First-principles data

Crystal & Space group & System & Theory & Remark & Result & experiment \\
\hline
Mn-Fe-Pt-Ni compound MnFePtNi9 & P4mm & -0.8% biaxial strain in the (110) plane & PBEsol & - & net magnetization 0.99 μB/atom & - \\
tetragonal zirconium oxide & - & +0.75% biaxial strain in the (110) plane & PBE & without LO-TO splitting & highest Γ-point phonon frequency 615 cm-1 & unstrained ZrO2 (tetragonal, P42/nmc): highest zone-centre phonon = 648 cm⁻¹ (powder, Raman spectroscopy) \\
NiAs-type chromium monotelluride & P63/mmc & -1% uniaxial strain along [11-20] & HSE06 & - & largest single-site spin moment (m_max) 3.924 Bohr magnetons & unstrained CrTe (NiAs type, P63/mmc): ordered moment = 2.45 μB (for Cr) \\
Cd6S5Se & P3m1 & - & PBEsol & - & Debye temperature from elastic constants 212.5 K & - \\
barium lanthanum tantalum oxide (Ba2LaTaO6) & C2/m & -2% biaxial strain in the (001) plane & PET-OMAD-S (machine-learned potential) & - & volume per atom 15.8 A^3/atom & - \\
ScGe2SbS5 & P3m1 & - & rVV10 & - & enthalpy of formation -0.82 eV/atom & - \\
lead zinc sulfide (PbZnS2) & Cm & +1.5% biaxial strain in the (010) plane, other dimensions held & LDA & - & calculated smallest direct gap 1.442 eV & - \\
ordered Ti0.5Zr0.5S2 & P3m1 & +1.5% uniaxial strain along [11-20], other dimensions held & GW (G0W0 from PBE) & - & calculated smallest direct gap 1.414 eV & - \\
GeSi7C8 & P3m1 & - & HSE06@PBE & - & calculated bandgap 2.79 eV & - \\
magnesium cobalt germanide (MgCo6Ge6) & P6/mmm & - & r²SCAN & - & volume per atom 12.8 A^3/atom & volume = 13.27 Å³/atom (diffraction) \\
indium monotelluride (InTe) & F-43m & - & PET-MAD-S 1.6 (machine-learned potential) & - & energy difference ΔE with respect to the I4/mcm phase 212.9 meV per atom & - \\
CsBiF6 & R-3 & +0.5% biaxial strain in the (0001) plane & PBE & without LO-TO splitting & highest Γ-point phonon frequency 510 cm-1 & - \\
MnMo3P4 & P-6m2 & - & r²SCAN & - & net magnetization 0.20 μB/atom & - \\
niobium diselenide (NbSe2) & - & sheet, +2% uniaxial strain along a shortest lattice vector & GFN1-xTB (tight binding) & doubtful: this method may have relaxed the cell to another structure than the given one & near-Fermi-level density of states (DOS, window half-width ≈ 0.2 eV) 1.102 states/eV per atom; E(ε) − E(0) -13.13 meV per atom; uniaxial stress (tension positive) 0.525 N/m & - \\
MnP-type platinum silicide & - & +1% biaxial strain in the (100) plane & PBEsol & - & unit-cell parameter a 5.520 Å; unit cell dimension b 3.646 Å; cell parameter along the c axis 5.982 Å; mass per unit volume 12.31 g/cc; nearest-neighbor distance averaged over all atoms 2.419 Å; shortest bond length from Pt to its first coordination sphere 2.419 Å & PtSi (Pnma): a = 5.577 Å (diffraction, on the paper's own axes); unstrained PtSi (MnP type, Pnma): density = 12.4 g/cm³ \\
MnP-type nickel monosilicide & Pnma & -1% uniaxial strain along [010] & GFN1-xTB (tight binding) & doubtful: it relaxed to a cell whose proportions differ from the given one's by over 8% & volume per atom 13.9 A^3/atom & unstrained NiSi (Pnma): volume = 12.10 Å³/atom (diffraction) \\
In2NP & P3m1 & - & r²SCAN & - & enthalpy of formation -0.04 eV/atom & - \\
ruthenium nickel germanide (RuNiGe2) & Pmc21 & +2.4% biaxial strain in the (001) plane, other dimensions held & r²SCAN & - & near-Fermi-level density of states (DOS, window half-width ≈ 0.2 eV) 0.226 states/eV per atom; E(ε) − E(0) 16.82 meV per atom; average in-plane normal stress (+ tensile, − compressive) 7.784 GPa & - \\
Sr2TiMnO6 & P4/mmm & +1.2% uniaxial strain along [110] & PBEsol & not the ground state; doubtful & near-Fermi-level density of states (DOS, window half-width ≈ 0.2 eV) 0.107 states/eV per atom; spin polarization near EF 97.06 % & - \\
palladium nickel telluride (Pd5NiTe6) & P-3m1 & - & PBE & - & volume per atom 21.4 A^3/atom & - \\
Hg5Se2Te3 & C2 & - & LDA & - & volume per atom 30.2 A^3/atom & - \\
strontium titanium ruthenium oxide (Sr2TiRuO6) & I4/m & - & SevenNet-0 (machine-learned potential) & - & volume per atom 12.4 A^3/atom & - \\
MnS & P63/mmc & at 5 GPa & PBEsol & - & average vF 2.627 10⁵ m/s; largest single-site spin moment (m_max) 3.317 Bohr magnetons & MnS (α, Fm-3m) at ambient pressure: ordered moment = 5 μB (for Mn, low temperature, neutron diffraction) \\
lead zirconium tantalum oxide (Pb2ZrTaO6) & P4/mmm & - & MACE-MPA-0 (machine-learned potential) & - & volume per atom 14.3 A^3/atom & - \\